When In₆GaAs₆Sb [R3m] is calculated with r²SCAN, the density is 5.510 g/cm³, the mean distance to the nearest neighbour is 2.635 Å, the lattice constant a is 4.322 Å, the lattice constant c is 74.32 Å and the mean distance from the As site to its 4 nearest neighbours is 2.639 Å. When HfVNi4 [Pmmn] is calculated with PET-OMat-S (machine-learned potential), the volume is 12.9 Å³/atom. When K₂MnCl₄Br₂ [I4/mmm] is calculated with PBEsol+SOC, the largest spin moment on one atom is 2.878 μB and the largest orbital moment on one atom, in size is 0.005 μB. We ran GGA-PBEsol on Ti₇Te [Fm3̄m] (same cell size and shape as Zr₇Te) and found that its density of states within about 0.2 eV of the Fermi level is 1.867 states/eV per atom, its spin polarisation near the Fermi level is -0.14 % and its largest spin moment on one atom is 0.202 μB. When Co₄AsP₃S₄ [Cm] is calculated with HSE (remark: doubtful), the calculated smallest direct gap is 1.119 eV. When InAl₄Sb₂As₃ [I4̄m2] is calculated with SevenNet-0 (machine-learned potential), the elastic constant C44 is 26.17 GPa, the Poisson's ratio (Hill average) is 0.322, the Vickers hardness (empirical estimate) is 3.254 GPa, the longitudinal speed of sound in a polycrystal is 4.404 km/s, the transverse speed of sound in a polycrystal is 2.257 km/s and the elastic Debye temperature is 250.5 K. We ran HSE on KNaBeGeCl₆ [R3] (ε_biax = -1% in the (0001) plane) and found that its calculated band gap is 5.35 eV. We ran PET-MAD-S 1.6 (machine-learned potential) on Ag₂Al₂S₃Te [C2] and found that its shear modulus (Hill average) is 17.35 GPa, its Young's modulus (Hill average) is 47.16 GPa, its Poisson's ratio (Hill average) is 0.359, its longitudinal speed of sound in a polycrystal is 4.239 km/s, its transverse speed of sound in a polycrystal is 1.988 km/s and its elastic Debye temperature is 233.2 K. When NaPrRuH6 [P4/nmm] is calculated with r²SCAN, the calculated band gap is 0.00 eV. When Co₂AgCu₂ [I4mm] is calculated with GGA-PBEsol, the volume is 12.1 Å³/atom. When In3GaN4 [R-3m] (at 2.5 GPa) is calculated with GFN1-xTB (tight binding), the volume is 13.2 Å³/atom. We ran r²SCAN on AgAuSn [F-43m] and found that its bulk modulus is 84 GPa. We ran MACE-MPA-0 (machine-learned potential) on KLi₂LaBr₆ [R3] (remark: without LO-TO splitting) and found that its top optical phonon is 222 cm-1. When HgSb2SeSCl2 [Cm] is calculated with DFT-LDA (remark: doubtful: it relaxed to a cell whose proportions differ from the given one's by over 8%), the volume is 25.3 Å³/atom. When Ba₃NbFe₂S₉ [P3̄m1] (at 2 GPa) is calculated with r²SCAN, the lattice constant a is 6.720 Å, the lattice constant c is 8.289 Å, the density is 4.636 g/cm³, the mean distance to the nearest neighbour is 2.570 Å, the shortest distance from Fe to its first shell of neighbours is 2.329 Å and the longest distance from Fe to its first shell of neighbours is 2.401 Å. We ran TPSS on TaVCN [R3̄m] and found that its density of states within about 0.2 eV of the Fermi level is 0.395 states/eV per atom. We ran SevenNet-0 (machine-learned potential) on FeAl₂B₂ [P4/mbm] and found that its energy of formation is -0.27 eV/atom. We ran AM05 on InLaS₂ [R3̄m] and found that its volume is 27.0 Å³/atom. When Mn₃As [Pm3̄n] is calculated with GGA-PBEsol, the net moment is 0.83 μB/atom. When ZrWCoSi₂ [I4̄m2] (ε_biax = +3% in the (001) plane) is calculated with r²SCAN, the density of states within about 0.2 eV of the Fermi level is 0.674 states/eV per atom, the spin polarisation near the Fermi level is -6.24 % and the largest spin moment on one atom is 1.405 μB. When MgIn₂SiO₆ [R3̄] is calculated with RPA@r2SCAN, the energy of formation is -2.35 eV/atom. As measured, SO2 (Aea2) has a = 6.07, b = 5.94, c = 6.14 Å (143 K, diffraction, on the paper's own axes). We ran HSE06+D3 on SO₂ [Aea2] (-0.8% strain applied along the [100] axis) (remark: doubtful: two programs disagree under rev-vdW-DF2) and found that its lattice constant c is 6.295 Å. We ran r2SCAN+D3(BJ) on BaAg2Ga [R-3m] (remark: doubtful: it includes the strain energy of another functional's geometry) and found that its energy of formation is -0.24 eV/atom. When CaPbCu₄O₆ [P2₁/m] is calculated with PBEsol+DMFT, the calculated band gap is 1.58 eV.